Calculated properties

When NiAs2 [Fm-3m] is calculated with MACE-MPA-0 (machine-learned potential), the Hill-averaged shear modulus GH is 20.71 GPa, the Hill-averaged Young's modulus is 58.74 GPa, the C11 is 168.1 GPa, the C12 is 95.85 GPa, the C44 is 14.01 GPa and the νH is 0.418.
We ran r2SCAN+SOC on Mo3CrN4 [P-6m2] (-0.8% biaxial strain in the (0001) plane) and found that its volume is 9.4 Å³ per atom.
We ran DFT (LDA) on hexagonal TiCu [P-6m2, no. 187] (biaxial ε∥ = -2.4%, (0001) plane) (remark: doubtful) and found that its energy relative to the unstrained structure is 12.09 meV/atom and its mean in-plane normal stress in the tension-positive convention is -6.693 GPa.
When ZrSiC2 [R3m] is calculated with LDA (VWN), the calculated lowest direct bandgap is 0.954 eV.
We ran revTPSS on monoclinic Mg₃SiGe₂N₆ [C2/m, no. 12] and found that its calculated lowest direct bandgap is 3.097 eV.
We ran MACE-MPA-0+D3(BJ) (machine-learned potential) on t-Se (uniaxial [11-20] strain of -1%) and found that its energy relative to the unstrained structure is 0.114 meV/atom and its stress along the uniaxial loading direction (positive for tension) is -0.128 GPa.
We ran DFT-PBEsol on Hf3Zr2TiN6 [C2/m] (+2.4% uniaxial strain along [001]) and found that its near-Fermi-level density of states (DOS, window half-width ≈ 0.4 eV) is 0.331 states/eV per atom, its energy relative to the unstrained structure is 6.526 meV/atom and its stress along the uniaxial loading direction (positive for tension) is 8.319 GPa.
When NaO [Immm] is calculated with DFT-PBE, the volume is 13.6 Å³ per atom. As measured, NaO (P-62m) has a volume of 12.48 Å³/atom (diffraction).
We ran DFT-PBE on hexagonal InVC₂ [P6₃mc, no. 186] and found that its min. optical phonon freq. at Γ (imag. as negative) is 55.38 1/cm.
We ran DFT-PBE on orthorhombic tridymite (SiO₂) [C222₁, no. 20] (biaxial ε∥ = -2.4%, (001) plane) and found that its min. optical phonon freq. at Γ (imag. as negative) is 40.84 1/cm, its orientationally averaged electronic relative permittivity εr,∞ is 2.243 and its direction-averaged n(0) is 1.498. Experiment gives unstrained SiO2 (quartz, P3121) a refractive index of 1.553 (at 589.3 nm, 293 K). Experiment gives unstrained SiO2 (α-quartz, P3121) an electronic permittivity of 2.4.
We ran DFT-r2SCAN on VCo2Si6 [P-3m1] (remark: doubtful: it includes the strain energy of another functional's geometry) and found that its ΔEf is -0.29 eV/atom.
When trigonal AuGaO₂ [P3m1, no. 156] is calculated with DFT-r2SCAN, the calculated VBM–CBM gap is 0.00 eV.
We ran HSE06@PBE on monoclinic HgMg₇Te₈ [Pm, no. 6] and found that its calculated VBM–CBM gap is 2.13 eV.
When hexagonal V₂STe₂ [P-6m2, no. 187] is calculated with PET-OMat-S (machine-learned potential), the ΔEf is -0.41 eV/atom.
When trigonal InGa₃N₄ [P3m1, no. 156] (uniaxial [0001] strain of -1.6%) is calculated with DFT-PBE, the mh* (harmonic average over directions) is 0.474 m_e, the energy relative to the unstrained structure is 3.107 meV/atom and the stress along the uniaxial loading direction (positive for tension) is -4.605 GPa.
When trigonal YSc₂N₃ [P-3m1, no. 164] (uniaxial [1-100] strain of +1.6%) is calculated with PET-OMAD-S+D3(BJ) (machine-learned potential), the energy relative to the unstrained structure is 3.287 meV/atom and the stress along the uniaxial loading direction (positive for tension) is 5.492 GPa.
When VAsO5 [P21/c] is calculated with PBE+U, the lattice parameter along the a axis is 6.447 angstrom, the unit cell dimension b is 9.347 angstrom, the c lattice constant is 9.112 angstrom and the β (conventional cell) is 135.0 deg. Measurements on it find a = 6.334, b = 8.283 Å (single crystal, 298 K, single-crystal X-ray diffraction, on the paper's own axes).
When Hf3Nb3C4 [P3m1] (at 12 GPa) is calculated with SCAN, the calculated VBM–CBM gap is 0.00 eV.
We ran DFT (LDA) on hexagonal SbB₂As₃ [P-6m2, no. 187] and found that its volume is 20.9 Å³ per atom.
When TiN is calculated with DFT-PBE, the volume is 9.6 Å³ per atom. In experiments on it, the volume is 9.49 Å³/atom (diffraction).
When Ta2O5 [Cmmm] (-1.6% uniaxial strain along [001]) is calculated with DFT-PBE, the min. optical phonon freq. at Γ (imag. as negative) is -106.8 1/cm and the orientationally averaged electronic relative permittivity εr,∞ is 5.362. In the lab, unstrained Ta2O5 (phase not stated) shows an electronic permittivity of 4.84 (from refractive index squared).
When cubic TiMoCoPt [F-43m, no. 216] is calculated with PET-OMat-S (machine-learned potential) (remark: not the ground state), the longitudinal acoustic velocity (polycrystalline average) is 4.814 km/s, the transverse elastic wave velocity in the polycrystal is 2.185 km/s and the elastic Debye temperature θD is 302.8 K.
We ran DFT-PBEsol on triclinic CHfSiO₆ [P1, no. 1] (biaxial ε∥ = +3%, (100) plane) and found that its calculated lowest direct bandgap is 4.644 eV.
When orthorhombic Gd₂Ru₃Tl₉ [Cmcm, no. 63] is calculated with PBE+U, the ΔEf is 0.17 eV/atom.